Simulation summary

Calculations on Al$_4$CuTi (Cmmm) with r²SCAN yield a cell volume per atom of 18.0 A^3/atom.

With MACE-MPA-0 (machine-learned potential), we obtain for Cu2CdSiS4 (Pmn21) (at 2.5 GPa) a cell volume per atom of 19.1 A^3/atom. Experimentally, Cu2CdSiS4 (Pmn21) at ambient pressure has a volume of 19.24 Å³/atom (diffraction).

With PET-OMAD-S (machine-learned potential), we obtain for ZrBaN$_2$ (P4/nmm) a cell volume per atom of 17.9 A^3/atom.

With PET-OMAD-S (machine-learned potential), we obtain for AlGa$_2$InSb$_4$ (I$\bar{4}$) a cell volume per atom of 30.1 A^3/atom.

With optB88-vdW, we obtain for Ba$_4$TeSI$_2$ (P2/m) a cell volume per atom of 41.2 A^3/atom.

With HISS, we obtain for Sn$_2$Ge$_3$C (P3m1) (+2.4% biaxial strain in the (10-10) plane) a cell volume per atom of 22.6 A^3/atom.

With PET-OMat-S (machine-learned potential), we obtain for InNaS$_2$ (R3m) a cell volume per atom of 22.0 A^3/atom. In experiments on InNaS2 (R-3m), the volume is 20.76 Å³/atom (diffraction).

Calculations on RuGe$_2$ (C2/m) (at 5 GPa) with r²SCAN yield a cell volume per atom of 15.1 A^3/atom.

Calculations on 2H-carborundum (P6$_3$mc) (+1% uniaxial strain along [11-20]) with PBEsol+D3 yield a cell volume per atom of 10.4 A^3/atom. Measurements on unstrained SiC (P63mc) find a volume of 10.34 Å³/atom (diffraction).

Calculations on LiFrS (Cmcm) with r2SCAN+rVV10 yield a cell volume per atom of 35.4 A^3/atom.

With r2SCAN+D3(BJ), we obtain for Sc$_2$CH$_2$ (P$\bar{3}$m1) a cell volume per atom of 10.6 A^3/atom.

With optPBE-vdW, we obtain for ferroelectric LN (R3c) (+2.4% uniaxial strain along [0001]) a cell volume per atom of 11.0 A^3/atom. Experimentally, unstrained LiNbO3 (R3c) has a volume of 10.62 Å³/atom (300 K, diffraction).

With r²SCAN, we obtain for In$_2$CdCu$_2$Se$_5$ (Cm) a cell volume per atom of 25.4 A^3/atom.

Calculations on Al$_2$ZnAgBa (Imm2) with BEEF-vdW yield a cell volume per atom of 24.0 A^3/atom.

Calculations on Sn$_2$NaAgCl$_6$ (R3) with N12-SX yield a cell volume per atom of 30.6 A^3/atom.

With optB88-vdW, we obtain for I-copper tungsten sulfide (I$\bar{4}$2m) a cell volume per atom of 21.6 A^3/atom.